Computed values

At the HSE06@PBE level, a two-dimensional structure of W3Se5S (strained +2% along both in-plane axes) shows a calculated minimum vertical band gap of 1.984 eV.

When unstrained AlF3 (R-3c) is measured, the band gap is 11.0 eV (approximate value). According to DFT-PBE, α-AlF3 [R-3c] (+3% biaxial strain in the (0001) plane) has a calculated minimum vertical band gap of 7.233 eV.

In experiments on Al0.5In0.5N (alloy, wurtzite, P63mc), the optical gap is 2.56 eV (film, sputtered on sapphire, degenerate n-type 10^20-10^21 cm-3, Burstein-Moss shifted). According to DFT-PBEsol, InAlN2 [P3m1] has a calculated minimum vertical band gap of 0.893 eV.

Measurements on TiO2 (anatase, I41/amd) at ambient pressure find a smallest direct gap of 3.5 eV. At the SCAN level, TiO2 [P42/nmc] (at a pressure of 4 GPa) shows a calculated minimum vertical band gap of 2.870 eV.

According to DFT-r2SCAN, HgZnTe2 [P3m1] has a calculated minimum vertical band gap of 0.263 eV.

When MgF2 (P42/mnm) is measured, the band gap is 12.0 eV. According to GW (G₀W₀@PBE), fluorite MgF2 [Fm-3m] has a calculated minimum vertical band gap of 10.80 eV.

According to DFT-r2SCAN, AlInCu2O4 [C2/m] (+1% biaxial (001) strain at constant perpendicular cell length) has a calculated minimum vertical band gap of 1.381 eV.

According to PBE0@PBE, ZnCd2S2Se [I-4m2] (under biaxial strain of -0.5% in the (001) plane) has a calculated minimum vertical band gap of 2.713 eV.

Experiment gives CsSnCl1.5Br1.5 (alloy, Pm-3m) a band gap of 2.26 eV (diffuse reflectance). According to DFT-PBEsol, Sn2Cs2Cl3Br3 [P-4m2] has a calculated minimum vertical band gap of 0.352 eV.

At the DFT-PBE level, In7P5As2 [Imm2] (Imm2 chemical order, 29% hetero-pairs) shows a calculated minimum vertical band gap of 0.229 eV.

At the RPBE level, TaScLa2O7 [Cmmm] shows a calculated minimum vertical band gap of 2.825 eV.

At the revTPSS level, Ca3PCl3 [Pm-3m] (+3.6% shear, axes [110] and [001]) shows a calculated minimum vertical band gap of 1.831 eV.

According to B3LYP, SnSi2Ge3 [P3m1] (uniaxial strain ∥ [0001]: +1%) has a calculated minimum vertical band gap of 1.094 eV.

At the PBE+D3(BJ) level, HfSSe [C2/m] (at a pressure of 1.5 GPa) shows a calculated minimum vertical band gap of 0.212 eV.

In experiments on unstrained AgGaS2 (I-42d), the band gap is 2.7 eV (300 K, thermal gap). At the revTPSS level, chalcopyrite AgGaS2 [I-42d] (+3% biaxial strain in the (001) plane) shows a calculated minimum vertical band gap of 0.976 eV.

According to r²SCAN+rVV10, GaIn3Te2Se2 [P3m1] (under biaxial strain of -2.4% in the (0001) plane) has a calculated minimum vertical band gap of 0.632 eV.